Calculated properties

According to WC, tantalum dioxide [I41/a, no. 88] has a calculated band-gap energy of 0.40 eV. Experiment gives TaO2 (P42/mnm) a band gap of 0.3 eV (film, spectroscopic ellipsometry).

At the HSE06+D3 level, RuN3O3I [P63mc] shows a calculated band-gap energy of 1.92 eV.